DFT results

strontium zinc tungsten nitride Sr₂ZnWN₄ (space group P2₁/m, monoclinic) / HSE06 / theoretical minimum direct band gap: 2.93 eV
lanthanum bismuth niobium oxide LaBiNb₂O₈ (space group P2, monoclinic) / r2SCAN / theoretical minimum direct band gap: 3.15 eV
scandium gallium nitride ScGa₂N₃ (space group Cmc2₁, orthorhombic) / HSE06 / theoretical minimum direct band gap: 4.27 eV / ρ: 5.10 g/cm^3 / energy relative to competing phases: 129 meV atom⁻¹
sodium calcium bismuth selenide NaCaBiSe₃ (space group Cm, monoclinic) / HSE06 / theoretical minimum direct band gap: 2.00 eV
BaCu2O2 (space group I41/amd) / HSE06 / theoretical minimum direct band gap: 2.60 eV / ρ: 5.92 g/cm^3 / energy relative to competing phases: -51 meV atom⁻¹
copper cadmium tungsten sulfide Cu₄Cd₃WS₈ (space group I-4m2, tetragonal) / HSE06 / theoretical minimum direct band gap: 1.50 eV
potassium iron zinc arsenide KFeZnAs₂ (space group I-4m2, tetragonal) / HSE06 / theoretical minimum direct band gap: 0.89 eV
copper scandium tin sulfide CuScSnS₃ (space group Cmc2₁, orthorhombic) / HSE06 / theoretical minimum direct band gap: 2.13 eV
Zr₂N₂Se (space group P-3m1, trigonal) / HSE06+D3 / theoretical minimum direct band gap: 2.51 eV / ρ: 6.55 g/cm^3 / energy relative to competing phases: 17 meV atom⁻¹
cubic antiperovskite Mg₃SbN / HSE06 / theoretical minimum direct band gap: 1.56 eV; vs expt.: Mg3SbN (Pm-3m): smallest direct gap = 1.3 eV (film, 295 K, optical absorption onset)
cubic cesium tin tribromide (space group Pm-3m, cubic) / HSE06 / theoretical minimum direct band gap: 0.70 eV
silver indium rhodium fluoride Ag₂InRhF₈ (space group P-1, triclinic) / HSE06 / theoretical minimum direct band gap: 3.11 eV
Hf₂ON₂ (space group Immm, orthorhombic) / HSE06 / theoretical minimum direct band gap: 1.88 eV
Li₆NHBr₂ (space group Fm-3m, cubic) / HSE06 / theoretical minimum direct band gap: 3.84 eV
GaNH2 (space group P3m1) / HSE06+D3 / theoretical minimum direct band gap: 4.97 eV / ρ: 3.57 g/cm^3 / energy relative to competing phases: 33 meV atom⁻¹
potassium magnesium phosphide KMgP (space group P4/nmm, tetragonal) / r²SCAN+rVV10 / theoretical minimum direct band gap: 2.38 eV
Li2TiN2 (space group P-3m1) / r2SCAN / theoretical minimum direct band gap: 1.76 eV
Li2HgSiTe4 (space group I-42m) / HSE06 / theoretical minimum direct band gap: 1.62 eV
chalcopyrite cadmium silicon arsenide (space group I-42d, tetragonal) / HSE06 / theoretical minimum direct band gap: 1.43 eV / ρ: 5.03 g/cm^3 / energy relative to competing phases: -51 meV atom⁻¹; vs expt.: band gap = 1.55 eV (chalcopyrite), density = 5.12 g/cm³ (chalcopyrite, from lattice constants)
cubic cuprous telluride / HSE06 / theoretical minimum direct band gap: 0.82 eV / ρ: 7.17 g/cm^3 / energy relative to competing phases: 68 meV atom⁻¹; vs expt.: Cu2Te (hexagonal, P6/mmm): density = 7.41 g/cm³ (calculated density)
LiGaO2 (space group I-42d) / HSE06 / theoretical minimum direct band gap: 5.08 eV / ρ: 4.19 g/cm^3 / energy relative to competing phases: 18 meV atom⁻¹; vs expt.: LiGaO2 (Pna21): optical gap = 5.6 eV (at an unstated temperature, on a sample made by ion exchange); LiGaO2 (orthorhombic, class 2mm, Pna21): density = 4.19 g/cm³
potassium sodium silver phosphide KNa₂Ag₃P₂ (space group R-3m, rhombohedral) / HSE06 / theoretical minimum direct band gap: 1.24 eV
K₃Na₃H₂Te₂ (space group R-3m, rhombohedral) / HSE06 / theoretical minimum direct band gap: 3.57 eV
Cs₂GeV₂O₈ (space group P-3, trigonal) / HSE06 / theoretical minimum direct band gap: 4.88 eV
KGeF3 (space group R3m) / HSE06 / theoretical minimum direct band gap: 5.59 eV
Lu6WO12 (space group R-3) / HSE06 / theoretical minimum direct band gap: 4.42 eV
Dy₂MgO₂Cl₄ (space group P-3m1, trigonal) / HSE06 (remark: 4f levels left out) / theoretical minimum direct band gap: 6.35 eV
TlVO₂F₂ (space group Pmc2₁, orthorhombic) / HSE06 / theoretical minimum direct band gap: 3.48 eV / bandgap calculated with spin–orbit coupling (SOC): 3.39 eV
Sr₄ON₂ (space group C2/m, monoclinic) / HSE06 / theoretical minimum direct band gap: 0.68 eV
macedonite (PTO) / HSE06 / theoretical minimum direct band gap: 3.96 eV / ρ: 7.41 g/cm^3 / energy relative to competing phases: -15 meV atom⁻¹; vs expt.: density = 7.72 g/cm³ (ceramic)
Bi₂ZrB₂O₈ (space group R-3m, rhombohedral) / HSE06 / theoretical minimum direct band gap: 4.38 eV
calcium aluminum phosphide CaAl₂P₂ (space group P6₃/mmc, hexagonal) / HSE06 / theoretical minimum direct band gap: 2.46 eV